DFT results

r2SCAN gives Li₂NaNpO₄ [Cm, no. 8] an energy above hull of 40 meV/atom, a cohesive energy of 5.11 eV/atom, a density of 6.13 g/cm³ and a formation energy with spin-orbit coupling of -2.637 eV/atom.
r2SCAN shifted to the HSE06 gap predicts that La₃LiS₇Si [P6₃, no. 173] has an onset of direct absorption at 1 per μm of 3.36 eV, a theoretical onset above band gap of 0.57 eV, an onset of direct absorption at 10 per μm of 3.72 eV, a direct absorption at 589 nm of 0.00 per μm and an efficiency of an ideal solar cell 0.5 μm thick by direct absorption of 2.6 %.
HSE06 predicts that F₄H₂Ra [Fddd, no. 70] has a theoretical least direct gap of 8.92 eV, a theoretical band gap with spin-orbit coupling of 8.69 eV and a theoretical least direct gap with spin-orbit coupling of 8.71 eV.
Experiment gives ZnAu2F8 (P21/c) a volume of 14.07 Å³/atom (diffraction). r2SCAN predicts that ZnAu2F8 [P4/mcc] has a volume of 14.2 Å³/atom.
r2SCAN gives Y6GaS5 [C2/m] a mean Bader basin volume (Y) of 15.6 Å³, a mean Bader basin volume (Ga) of 32.1 Å³ and a mean Bader basin volume (S) of 27.7 Å³.
r2SCAN gives MgZn2-type KPb₂ a nearest neighbours (Pb–Pb) of 3.33 Å and a nearest neighbours (K–Pb) of 3.91 Å.
r2SCAN predicts that AsMg₂Pd₈ [Immm, no. 71] has a reflectance (450 nm) of 53 %, a reflectance (550 nm) of 58 %, a reflectance (633 nm) of 61 % and a reflectance (650 nm) of 61 %.
r2SCAN shifted to the HSE06 gap predicts that LiO₅SiTa [P2₁/c, no. 14] has a refractive index at long wavelengths of 1.82, an electronic permittivity of 3.30, a refractive index at 589 nm of 1.85, a birefringence at long wavelengths of 0.084, a birefringence at 589 nm of 0.092 and a Abbe number of 38.
r2SCAN+rVV10 gives BiHO₆Se₂ [Cmc2₁, no. 36] an electrons per atom (filled shells, Se 4p) of 2.1, a band centre from the valence band top (filled shells, Se 4p) of -4.68 eV, an electrons per atom (filled shells, O 2p) of 4.9 and a band centre from the valence band top (filled shells, O 2p) of -2.73 eV.
r2SCAN+rVV10 gives At₂AuRb₃ [Immm, no. 71] a field gradient Vzz (At) of 3.65 ×10²¹ V/m² and a field gradient's asymmetry (At) of 0.19.
r2SCAN gives Al₂GdHgMg₃Y₂ [Amm2, no. 38] a field gradient Vzz (Gd) of -10.1 ×10²¹ V/m², a field gradient's asymmetry (Gd) of 0.83, a quadrupole coupling size (Gd) of 309 MHz, a highest NQR line (Gd) of 171 MHz, a field gradient Vzz (Y) of -5.28 ×10²¹ V/m² and a field gradient's asymmetry (Y) of 0.75.
r2SCAN predicts that Al₅GaY₆ [Cmmm, no. 65] has an interband ε2 (3 eV) of 16 and an interband ε2 (5 eV) of 4.4.
r2SCAN+U predicts that AgF₄Mn [P2₁/c, no. 14] has a theoretical least direct gap slope with log volume of 1.89 eV, a log moment slope with log volume of 0.00 and a hydrostatic bulk modulus of 56.8 GPa.
HSE06 gives CdO₆PdTe [P-31c, no. 163] a theoretical band gap of 3.33 eV.
r2SCAN gives Al₄Ba₂Ga₃Zn [P-4m2, no. 115] a bulk modulus of 55 GPa.
r2SCAN shifted to the HSE06 gap gives FrK2Yb(PO4)2 [P-3m1] an onset of direct absorption at 1 per μm of 4.41 eV, a theoretical onset above band gap of 0.00 eV, an onset of direct absorption at 10 per μm of 4.49 eV, a direct absorption at 589 nm of 0.00 per μm and an efficiency of an ideal solar cell 0.5 μm thick by direct absorption of 0.0 %.
r2SCAN predicts that Au₃Ca₄Sn [Pmm2, no. 25] (remark: metallic, and in good metals electrons carry most of the heat) has a bulk over shear modulus of 2.35, a longitudinal sound speed of 3.34 km/s, a transverse sound speed of 1.74 km/s, a mean sound speed of 1.95 km/s, a Debye temperature of 195 K and a minimum lattice thermal conductivity of 0.43 W/(m K).
r2SCAN+U predicts that Cu₃FeO₆ [Cmmm, no. 65] has a nearest neighbours (Cu–O) of 1.80 Å and a nearest neighbours (Fe–O) of 2.03 Å.
r2SCAN gives Cs₂F₁₂Sc₃Tl [R-3m, no. 166] a field gradient Vzz (Sc) of -5.16 ×10²¹ V/m², a field gradient's asymmetry (Sc) of 0.14, a quadrupole coupling size (Sc) of 27.5 MHz and a highest NQR line (Sc) of 5.87 MHz.
r2SCAN gives ScHf5Ru4 [P4/mmm] a states at the Fermi level per eV per atom of its element (Sc 3d) of 0.56, a states at the Fermi level per eV per atom of its element (Hf 5d) of 0.30 and a states at the Fermi level per eV per atom of its element (Ru 4d) of 0.14.
r2SCAN+rVV10 predicts that AcCa₂S₆U [R3, no. 146] has an electron mass (in the ab plane) of 9.0 m_e.
r2SCAN+rVV10 predicts that P₂RhSr₃ [Pnma, no. 62] has a field gradient Vzz (Rh) of 11.8 ×10²¹ V/m² and a field gradient's asymmetry (Rh) of 0.01.
r2SCAN gives Au₃Ge₂Sb₂ [P-1, no. 2] a resistivity times mean free path along worst axis of 15.4 ×10⁻¹⁶ Ω m².
r2SCAN predicts that Cs₂HO₃P [Pnma, no. 62] has an electrons per atom (filled shells, Cs 5p) of 5.9, a band centre from the valence band top (filled shells, Cs 5p) of -6.64 eV, an electrons per atom (filled shells, H 1s) of 1.2, a band centre from the valence band top (filled shells, H 1s) of -3.70 eV, an electrons per atom (filled shells, P 3p) of 1.5 and a band centre from the valence band top (filled shells, P 3p) of -4.81 eV.
r2SCAN gives Ag₂Au₆Pt [C2/m, no. 12] a resistivity times mean free path along worst axis of 13.0 ×10⁻¹⁶ Ω m².
r2SCAN+rVV10 gives Ca₃MgNi₂ [C2/m, no. 12] (remark: elastically unstable) an elastic constant (C11) of 40.0 GPa, an elastic constant (C12) of 12.9 GPa, an elastic constant (C13) of 19.0 GPa, an elastic constant (C22) of 56.6 GPa, an elastic constant (C23) of 21.8 GPa and an elastic constant (C33) of 56.4 GPa.
r2SCAN+rVV10 predicts that SrIn2SnBr6 [R3] has a field gradient Vzz (Sr) of 2.05 ×10²¹ V/m², a field gradient's asymmetry (Sr) of 0.00, a quadrupole coupling size (Sr) of 15.1 MHz, a highest NQR line (Sr) of 2.52 MHz, a field gradient Vzz (Sn) of 0.40 ×10²¹ V/m² and a field gradient's asymmetry (Sn) of 0.00.
r2SCAN+rVV10 gives Cl₆MgNaSm [P-31c, no. 163] a mean electron effective mass of 2.30 m_e.
r2SCAN+rVV10 predicts that Ca2BiSb [R3m] has a reflectance (450 nm) of 39 %, a reflectance (550 nm) of 40 %, a reflectance (633 nm) of 40 % and a reflectance (650 nm) of 39 %.
r2SCAN+U+rVV10 predicts that Na6MnBr8 [Fm-3m] has a mean Bader charge (Na) of 0.87 e, a mean Bader charge (Mn) of 1.36 e and a mean Bader charge (Br) of -0.82 e.
r2SCAN predicts that Ni₅Si₃ [Cmmm, no. 65] (remark: metallic, and in good metals electrons carry most of the heat) has a bulk over shear modulus of 2.63, a longitudinal sound speed of 6.74 km/s, a transverse sound speed of 3.39 km/s, a mean sound speed of 3.80 km/s, a Debye temperature of 514 K and a minimum lattice thermal conductivity of 1.6 W/(m K).
r2SCAN gives BaF₆Pb₂ [C2/m, no. 12] a volume of 22.1 Å³/atom.